optB88-vdW run on Mo₄STe₇ in #8 finished: mean atomic volume = 26.2 Å³/atom
PBE run on BaSrCaMgSi₂O₈ in #156, -1.5% uniaxial strain parallel to [0001] finished: mean atomic volume = 13.1 Å³/atom
PBEsol run on β-Ge₃N₄ in #176 finished: mean atomic volume = 12.4 Å³/atom
PBEsol run on In3GaP4 in Pmm2, +3% biaxial strain in the (001) plane finished: mean atomic volume = 24.6 Å³/atom
PBEsol run on NbWTi₂O₈ in #6 finished: mean atomic volume = 10.9 Å³/atom
PBE+D3(BJ) run on LiInI₄ in #166 finished: mean atomic volume = 32.2 Å³/atom [experiment: LiInI4 (P21/c): volume 40.04 Å³/atom (diffraction)]
PBE run on YNbPtZn in Pm, +1% biaxial strain in the (001) plane finished: mean atomic volume = 19.7 Å³/atom
PBE run on Sc₂GaN₃ in #71 finished: mean atomic volume = 11.0 Å³/atom